Simulation summary

Calculations on HfSi4C5 (space group #82) with PBEsol yield a ΔHf of -0.1 eV/atom.

Calculations on α-quartz GeO2 (space group P3221) with TASK yield an electron band mass of 0.48 m_e.

With r²SCAN, we obtain for Zn2SSe (space group #31) (+1.6% biaxial strain in the (010) plane) a unit-cell parameter a of 3.963 Å, a length of lattice vector b of 6.681 Å, a c-axis lattice parameter of 6.505 Å, a D_calc of 4.662 g/cc, a mean nearest-neighbour distance of 2.374 Å and a minimum first-shell coordination distance d_min of Zn of 2.337 Å.

With r2SCAN+rVV10, we obtain for SiS2 (space group #14) (+1.5% biaxial strain in the (100) plane) an elastic strain energy of 2.057 meV per atom and a mean biaxial stress (tension positive) of 0.924 GPa.

Calculations on magnesium cadmium zinc selenide (Mg2CdZnSe4) (space group #166) with MACE-MPA-0 (machine-learned potential) yield a bulk elastic modulus of 63 GPa.

Experimentally, RuAl (Pm-3m) has a volume of 13.39 Å³/atom (diffraction). With r²SCAN, we obtain for B2 RuAl (space group #221) a volume of 13 Å³ per atom.

Calculations on cadmium copper tungsten oxide (CdCuW2O8) (space group #3) with PBE yield a D_calc of 7.529 g/cc, a mean nearest-neighbour distance of 1.900 Å, a unit-cell parameter a of 4.894 Å, a length of lattice vector b of 6.036 Å, a c-axis lattice parameter of 5.018 Å and a conventional unit cell angle β of 92.44 deg.

Calculations on SrC2N2Se2 (space group #15) (on the lattice of SrC2N2S2) with optB88-vdW yield a calculated Eg of 3.3 eV.

With PBE, we obtain for AuAlSeTe (space group #156) (at 2 GPa) a volume of 28 Å³ per atom.

With LDA, we obtain for MgO (space group Fm-3m) (+3% uniaxial strain along [111]) a directional harmonic mean hole mass ⟨1/mh*⟩⁻¹ of 0.850 m_e, an elastic strain energy of 8.580 meV per atom and a uniaxial stress (tension positive) of 10.53 GPa.

With PBEsol, we obtain for CsBiRe2O8 (space group P-3m1) (-3% biaxial strain in the (0001) plane) a volume of 21 Å³ per atom.

Calculations on Mo4S3Se2Te3 (space group #6) with PET-OMAD-S+D3(BJ) (machine-learned potential) yield a bulk elastic modulus of 70 GPa.

Calculations on tin germanide (Sn3Ge7) (space group #160) with r2SCAN+rVV10 yield a density of states N(E) averaged over approximately EF ± 0.2 eV of 0.094 states/eV per atom.

With PBEsol, we obtain for bismuth antimonide (BiSb) (space group #225) an average band velocity magnitude at EF of 7.343 10⁵ m/s and a total-energy difference E − E_P2/m of 17.32 meV per atom.

Calculations on B2 YCu with WC yield a density of states N(E) averaged over approximately EF ± 0.2 eV of 0.583 states/eV per atom and an average band velocity magnitude at EF of 5.839 10⁵ m/s.

Calculations on intermetallic Zr3Al (space group #223) with WC yield a density of states N(E) averaged over approximately EF ± 0.2 eV of 1.137 states/eV per atom.

With PBEsol, we obtain for mercury zinc sulfide (HgZnS2) (space group #186) a directional harmonic mean hole mass ⟨1/mh*⟩⁻¹ of 0.162 m_e, a shear modulus (VRH average) of 22.70 GPa, a Hill-averaged Young's modulus of 61.18 GPa, an elastic stiffness c11 of 92.44 GPa and an elastic stiffness c12 of 51.16 GPa.

With MACE-MPA-0 (machine-learned potential), we obtain for Nb2Si3C5 (space group #156) a ΔHf of -0.1 eV/atom.

With PBE, we obtain for magnesium zinc oxide (MgZn2O3) (space group #8) (remark: doubtful: the differences between the cells may be largely numerical noise or rounding) an electron band mass of 0.23 m_e.

Calculations on Ta2NbW2C5 (space group C2/m) (-1.5% uniaxial strain along [001]) with PET-OMAD-S (machine-learned potential) yield an elastic strain energy of 2.100 meV per atom and a uniaxial stress (tension positive) of -4.107 GPa.

In experiments on Al (cubic, Fm-3m), the density is 2.7 g/cm³ (293 K). Calculations on Al (space group #139) with PBE yield a D_calc of 2.628 g/cc, a mean nearest-neighbour distance of 2.795 Å, a unit-cell parameter a of 3.492 Å, a c-axis lattice parameter of 2.795 Å and a minimum distance from Al to any other atom of 2.795 Å.

With HSE06@PBE, we obtain for Hf3ZrO8 (space group P-42m) (-1.2% biaxial strain in the (001) plane) a calculated Eg of 6.4 eV.

With PBEsol, we obtain for Sr4As2O (space group #139) a volume of 27 Å³ per atom.

In the lab, unstrained MgSiO3 (enstatite, Pbca) shows a band gap of 8.8 eV (300 K, normal-incidence specular reflectance). With HSE06@PBE, we obtain for HT-clinoenstatite MgSiO3 (+0.75% biaxial strain in the (001) plane) a calculated Eg of 6.3 eV.